MACE-MPA-0 (machine-learned potential) run on Ta₃Nb₃As₂P₄ in Cm finished: volume = 16.2 Å³ per atom
PET-OMat-S (machine-learned potential) run on Mn₃FePt₅Ni₇ in P2 finished: volume = 12.9 Å³ per atom
DFT (PBEsol) run on Fe3MnPtNi in P4mm (remark: doubtful) finished: volume = 11.6 Å³ per atom
PET-OMAD-S (machine-learned potential) run on Li₃Mg in Fm3̄m finished: volume = 19.9 Å³ per atom
PET-OMat-S (machine-learned potential) run on ordered Al₀.₅In₀.₅Sb in P4/mmm finished: volume = 26.5 Å³ per atom
PBE+D3(BJ) run on In₄Te₂SeS in Cm finished: volume = 30.9 Å³ per atom
DFT (PBEsol) run on wurtzite cadmium(II) oxide in P6₃mc finished: volume = 16.0 Å³ per atom [experiment: CdO (Fm-3m): volume = 12.95 Å³/atom (diffraction)]
PET-OMat-S (machine-learned potential) run on Mg₄Cd₂P₂ICl₅ in I4/mmm finished: volume = 23.0 Å³ per atom
rev-vdW-DF2 run on ordered Sn₀.₂₅Ge₀.₇₅S in Pm finished: volume = 21.7 Å³ per atom
PET-OMat-S (machine-learned potential) run on HfTiV2O8 in C222 finished: volume = 12.2 Å³ per atom
vdW-DF-cx run on In2SbBi in P4mm finished: volume = 29.5 Å³ per atom
DFT (PBEsol) run on MoP in P-6m2 finished: volume = 14.1 Å³ per atom [experiment: volume = 14.35 Å³/atom (diffraction)]